Computed values

At the PET-OMat-S (machine-learned potential) level, Li2CuInAs2 (space group R3m) (at 10 GPa) shows a V/N of 16.5 Å³/atom. At the WC level, InY2AlN4 (space group P3m1) (+1% biaxial strain in the (0001) plane) shows a computed energy band gap of 1.02 eV. At the RPBE level, manganese monotelluride (MnTe) (space group Cmc2_1) (+1.5% uniaxial strain along [010]) shows a highest spin magnetic moment among all atomic sites of 4.073 μB. Measurements on unstrained MnTe (P63/mmc) find an ordered moment of 4.35 μB (single crystal, for Mn, single-crystal neutron diffraction at 90 K). According to GGA-PBE, InAl2GaPAs3 (space group Pm) (+1% biaxial strain in the (001) plane) has a V/N of 24.7 Å³/atom. According to rev-vdW-DF2, Hg3SeTe2 (space group P3m1) (remark: doubtful: it includes the strain energy of another functional's geometry) has a heat of formation of -0.07 eV atom⁻¹. At the HSE06+D3(BJ) level, HgZnSe2 (space group P3m1) shows a computed E_g (direct) of 0.818 eV. At the MS2 level, NaLaTi2O6 (space group I-42m) (+2.4% biaxial strain in the (001) plane) shows an energy difference ΔE with respect to the unstrained lattice of 13.28 meV/atom and an average in-plane normal stress (+ tensile, − compressive) of 7.582 GPa. At the GGA-PBE level, Sc4GaN5 (space group C2/m) shows a lowest optical phonon frequency at Γ (imaginary shown as negative) of 106.0 cm⁻¹, a mean high-frequency relative permittivity of 10.31 and a direction-averaged n(0) of 3.210.